Calculated properties

1. gas-phase reaction NbMeCl4 → NbCl4 + Me: a collision-limit estimate on CCSD(T)//PBE0-D3(BJ) (remark: not checked against measurements) log10 of the upper-bound first-order rate constant (s⁻¹) in the high-pressure limit at 200 °C -0.1, log10 of the upper-bound first-order rate constant (s⁻¹) in the high-pressure limit at 300 °C 3.1, log10 of the upper-bound first-order rate constant (s⁻¹) in the high-pressure limit at 400 °C 5.3
2. amorphous TiO2 with 4.1 OH per 100 Å² of surface, reaction O-H* + TiCl4 → O-TiCl3* + HCl at a full inhibitor layer of butanethiol (bound by BuSH + OH* → C4H9S* + H2O; 2.7 per nm²), 1.46 nm² supercell: optB88-vdW//r2SCAN+rVV10 (remark: not checked against measurements; one patch of a glass that a learned potential made; the separated products may be too high) ΔEr for non-interacting reactants going to non-interacting products -0.46 eV
3. anatase TiO2:Sr (1 Sr replacing Ti, 1 O vacancy, 8-formula-unit cell), lowest-energy configuration found, zero stress, space group P1, axes of the ideal anatase cell with a ≤ b: r2SCAN+rVV10 (remark: this method missed its lab check; the anatase cell is probably only metastable; the anatase cell is partly reconstructed) soft phonon frequency for polarization along a 216 cm-1, soft-mode wavenumber along b 222 cm-1, wavenumber of the soft transverse optical phonon polarised along c 302 cm-1, soft-mode fraction of the ionic dielectric constant along a 0.13, soft-mode fraction of the ionic dielectric constant along b 0.22, Δε_soft/ε_ion along c 0.16
4. 3-atom W cluster on clean beta-phase Si3N4(0001), most stable structure located, not reacted with the substrate: DFT (PBEsol) (remark: the same calculation in r2SCAN+rVV10 missed its lab check; an atom lies within the surface; rests on an intact structure that is metastable against reacting with the surface; the surface is metastable, as it has a lower form) binding energy of one atom to the rest of the adsorbed cluster, relative to an isolated adatom (positive if bound) 0.02 eV
5. Ru substituting for one Si atom in the outermost atomic layer of Si-terminated NiSi2(111), Ru shifts off the site during geometry optimization: BEEF-vdW on rescaled rev-vdW-DF2 geometries (remark: the same calculation in rev-vdW-DF2 missed its lab check on pure metals) substitution energy E_sub (Ru on the Si site, elemental solid reference states) -0.11 eV, impurity segregation energy, E(this site) − E(same site type 4.6 Å deep) -0.08 eV
6. monoclinic HfO2 [P21/c]: DFT (PBEsol) a-axis lattice constant 5.075 Å, lattice constant b 5.156 Å, cell length c 5.243 Å, cell angle beta 99.625 degrees; vs experiment: a = 5.117, b = 5.175, c = 5.291 Å (on the paper's own axes)
7. (101) surface of α-cristobalite SiO2 with a single-silanol density of 4.9 nm⁻², C atom (in CH3Cl3Mo; bonded to 3 H and Mo) of the adsorbed product of the step O-MoCl4* + AlMe3 → O-MoMeCl3* + AlMe2Cl (earlier: MoCl5 binds at O-H and loses Cl as HCl), θ = 0.61 nm⁻²: r2SCAN ΔSCF on r2SCAN+rVV10 geometries (remark: its lab check passed, but had no case like this; the product may have lower forms) EB(C 1s) (adsorbate-free surface E_vac = 0, calibrated to one experimental line) 290.07 eV
8. bare Ru(0001), reaction HfCp(OMe)3 → Hf(C5H5)(OMe)2* + OMe* (HfCp(OMe)3 = (cyclopentadienyl)trimethoxohafnium) at a full inhibitor layer of acetic acid (bound by AcOH → C2H3O2* + ½ H2; 7.6 per nm²), less one molecule per cell,, 1.57 nm² cell, gas at 10 Pa: transition-state theory on optB88-vdW//r2SCAN+rVV10 (remark: not checked against measurements; a product has no bond to the surface, and might desorb; an unconfirmed saddle; the inhibitors move aside, over an unknown barrier; the product can fall back, so it assumes a further step that takes 1 s; with estimated vibrations) lg(r_net / s⁻¹) per site, competing pathways excluded, T = 150 °C -18.7, lg(r_net / s⁻¹) per site, competing pathways excluded, T = 250 °C -16.2, lg(r_net / s⁻¹) per site, competing pathways excluded, T = 350 °C -14.6
9. sublimation 1/2 Mg2(dmamp)2(acac)2(s) → MgC11H21NO3(g), molecular solid, space group: P-1, formula units per primitive cell: 1: rev-vdW-DF2 (remark: this method missed its lab check on differences between like compounds; this functional's sublimation energies depend on the pseudopotentials) static energy of sublimation ΔE_sub, phonons and molecular vibrations excluded 190.5 kJ/mol, heat of sublimation at 298 K 184.8 kJ/mol
10. H3PO4-promoted Si–N hydrolysis of the silicon nitride model cluster Si(OH)3-NHSiH3 in water, 3 added explicit waters, c(etchant) = 1 mol/L, along the associative path: ωB97M-V/SMD//B3LYP-D4 (remark: this method missed its lab check; in ωB97M-V/SMD it lies below a neighboring minimum, so is no barrier from that side) ΔG of TS2 vs. separated reactants (H transfer, 25 °C) 22.8 kJ/mol
11. gas-phase reaction SiH3Cl + NH3 → SiH3(NH2) + HCl: PBE0-D3(BJ) absolute value of the TS imaginary frequency 120 cm-1, dTS(N-H), breaking bond 1.075 Å, dTS(Si-Cl), breaking bond 2.786 Å, RTS(Cl-H) for bond formation 1.886 Å, RTS(Si-N) for bond formation 1.865 Å
12. bare RuAl(110), surface Ru atom (bonded to H, 6 Al and 4 Ru; level with the adsorbate-free surface's top heavy atom) beside intact adsorbed HfCp(NMe2)3, coverage 1.00 per nm²: r2SCAN ΔSCF on r2SCAN+rVV10 geometries (remark: its lab check passed, but had no case like this; partly dissociated, with a bond stretched by over 18%; at best metastable, as a reacted form is lower) Ru 3d5/2 core-level shift with respect to the substrate line -0.16 eV, Ru 3d5/2 core-level shift excluding final-state screening, relative to the same line of the substrate -0.04 eV, final-state term of ΔEB(Ru 3d5/2) relative to the substrate peak -0.12 eV
13. amorphous InGaZnO4, O atom (bonded to 3 In and 1 Zn; 2.75 Å from the defect) at an O vacancy holding two H (charge 0; as two H on metals; the missing O was bonded to 3 In and 1 Ga; nearest metals Ga at 1.7 Å, In at 2.1 Å, In at 2.3 Å, In at 2.6 Å and Zn at 3.4 Å): HSE06 on r2SCAN geometries (remark: such values missed their lab check; a learned potential made the glass) ¹⁷O C_Q 3.59 MHz
14. reaction MoCp(NO)* → Mo(NO)* + (Cp)* on Mo(110): RPBE//rev-vdW-DF2 (remark: this method puts whole depositions too far uphill; a ligand is bound by another atom than usual) reaction energy relative to isolated adsorbed species, without coadsorbate interactions 0.49 eV
15. biaxially strained H-covered Si(001)-(2×1), ε = −3.0%, reaction Sn (second layer) + Si (top layer) → Sn (top layer) + Si (second layer) (direct exchange between the top two layers; the two bonded atoms swap places directly, with no adatom or vacancy to help), 2.22 nm² surface cell: r2SCAN+rVV10 (remark: not checked against measurements) ΔE‡ 2.46 eV, reverse activation energy 2.54 eV
16. reaction HF* → F* + H* on Si-terminated tetragonal MoSi2(112) precovered with 14.5 F per nm², surface cell area 1.24 nm²: r2SCAN+rVV10//rev-vdW-DF2 (remark: the same calculation in rev-vdW-DF2 missed its lab check on clean surfaces' barriers; the surface itself rearranges; an adsorbed state may be short-lived; the layer has a lower arrangement that the search missed; the layer rearranges into a higher form than its reference, and a lower one may exist; may include a further rebuilding of the surface) energy barrier for the surface reaction from the adsorbed initial state 0.90 eV
17. gas-phase protolysis Ir(acac)(CO)2 + HCOOH → Ir(HCOO)(CO)2 + Hacac, Hacac: acetylacetone (enol), acac: acetylacetonate: transition-state theory with Eckart tunneling on r2SCAN-D4//ωB97X-D3(BJ) (remark: the same calculation in ωB97M-V missed its lab check on rates; a lower saddle may exist) log10 of the high-pressure-limit rate constant (cm³ molecule⁻¹ s⁻¹) at 100 °C -17.7, log10 of the high-pressure-limit rate constant (cm³ molecule⁻¹ s⁻¹) at 200 °C -17.0, log10 of the high-pressure-limit rate constant (cm³ molecule⁻¹ s⁻¹) at 300 °C -16.5, log10 of the high-pressure-limit rate constant (cm³ molecule⁻¹ s⁻¹) at 400 °C -16.2
18. Nb2CAs MAX phase, r2SCAN-optimized geometry: LAK average Fermi velocity 6.81 ×10⁵ m/s
19. N on O's site in amorphous In-Ga oxide (In:Ga = 1:2), charge -1, as a nitride ion, with N bonded to Ga at 1.97 Å, Ga at 1.99 Å, Ga at 2.06 Å, In at 2.20 Å: r2SCAN meta-GGA (remark: a learned potential made the glass) largest harmonic vibrational wavenumber with only the defect atoms free to move 588 cm-1, q_Bader of that N -1.59 e
20. GaN [P63mc], Sn on Ga's site at the inversion domain boundary of the type IDB* on (10-10), charge +1: r2SCAN meta-GGA Q_Bader(Sn), site nearest the fault plane 2.05 e, shortest interatomic distance from Sn at the site adjacent to the fault plane (closest site) 2.028 Å, net atomic charge of Sn from Bader analysis, far from the fault 2.05 e, distance between Sn and its closest neighboring atom, far from the fault 2.042 Å
21. dissociative electron attachment to gas-phase NHCl yielding NCl⁻ + H: B2GP-PLYP-D3(BJ)//ωB97X-D3(BJ) (remark: not checked against measurements) thermodynamic threshold energy at 0 K 2.59 eV
22. cubic Y2O3 [Ia-3], Al on Y's site, charge 0, on the Y site with 6 O at 2.25 to 2.33 Å: r2SCAN meta-GGA (remark: such values missed their lab check, which had only other elements) initial-state Y 3d core-level binding-energy shift relative to the perfect crystal, averaged over 2 atoms 3.5 Å from the defect center -0.15 eV, initial-state Y 3d core-level binding-energy shift relative to the perfect crystal, averaged over 2 atoms 3.6 Å from the defect center 0.08 eV, initial-state Y 3d core-level binding-energy shift relative to the perfect crystal, averaged over 2 atoms 3.7 Å from the defect center -0.05 eV, initial-state Y 3d core-level binding-energy shift relative to the perfect crystal, averaged over 3 atoms 3.8 Å from the defect center 0.12 eV, initial-state Y 3d core-level binding-energy shift relative to the perfect crystal, averaged over 2 atoms 3.9 Å from the defect center 0.32 eV
23. O at the Σ5 (210)[001] symmetric tilt grain boundary in fcc Cu, one solute atom per 0.86 nm²: r2SCAN meta-GGA (remark: not checked against measurements) EFS^seg (interstitial site in bulk Cu, solute unmoved by the cleavage, negative = binding) -2.09 eV
24. oxygen vacancy (V_O) close to the interface between amorphous SiO2 and amorphous InGaZnO4 (model 2), mixed Ga/In/Zn coordination (1/1/2), 5.2 Å inside a-InGaZnO4 from interface 1: TASK (remark: one site in one model; the glass itself may hold the carrier; a nearby site is lower; a lower state of another sort isn't counted; not converged with the cell's size; a lower structure may be missing; the same calculation in HSE06 missed its lab check) (+2/0) charge transition level above the a-InGaZnO4 VBM 1.75 eV